Cl (Cmce): calculated and measured properties

### Volume
| source | value | notes |
|---|---|---|
| lab | 27.89 Å³/atom | 55 K, diffraction |
| lab | 29.12 Å³/atom | 160 K, diffraction |
| lab | 28.35 Å³/atom | 100 K, diffraction |
| rVV10 | 25.49 Å³/atom | calculated |
| r²SCAN+rVV10 | 25.55 Å³/atom | calculated |
| PBE+D3(BJ) | 28.94 Å³/atom | calculated |
| PBEsol+D3(BJ) | 23.89 Å³/atom | calculated |
| r²SCAN+D3(BJ) | 26 Å³/atom | calculated |
| BLYP+D3 | 27.7 Å³/atom | calculated |
| PET-MAD-S 1.6+D3(BJ) (machine-learned potential) | 26.55 Å³/atom | calculated |
| HSE06+D3 | 31.53 Å³/atom | calculated |
| r²SCAN+D3 | 26.36 Å³/atom | calculated |
| optB86b-vdW | 25.22 Å³/atom | calculated |
| DFT (LDA) | 20.5 Å³/atom | calculated |
| PET-OMat-S+D3(BJ) (machine-learned potential) | 26.65 Å³/atom | calculated |
| rev-vdW-DF2 | 25.78 Å³/atom | calculated |
| vdW-DF-cx | 24.69 Å³/atom | calculated |

### Bulk modulus
| source | value | notes |
|---|---|---|
| lab | 13.1 GPa | solid |
| lab | 14.2 GPa | solid |
| r²SCAN+rVV10 | 12.3 GPa | calculated |

### Highest zone-center phonon (calculated without LO-TO splitting)
| source | value | notes |
|---|---|---|
| lab | 539 cm⁻¹ | Raman spectroscopy |
| optB86b-vdW | 456.2 cm⁻¹ | calculated |
| HSE06+D3 | 560.5 cm⁻¹ | calculated |
| rVV10 | 435.1 cm⁻¹ | calculated |
| rev-vdW-DF2 | 450.9 cm⁻¹ | calculated |
| vdW-DF-cx | 437 cm⁻¹ | calculated |
| r²SCAN+D3(BJ) | 503.7 cm⁻¹ | calculated |
| PET-OMat-S+D3(BJ) (machine-learned potential) | 474.6 cm⁻¹ | calculated |
| BLYP+D3 | 437.4 cm⁻¹ | calculated |